disilver carbonate (Ag$_{2}$CO$_{3}$) (P2$_{1}$/m, #11); HSE06@PBE; calculated band gap: 1.8 eV [experiment: band gap = 2.36 eV (monoclinic, powder, UV-vis diffuse reflectance)]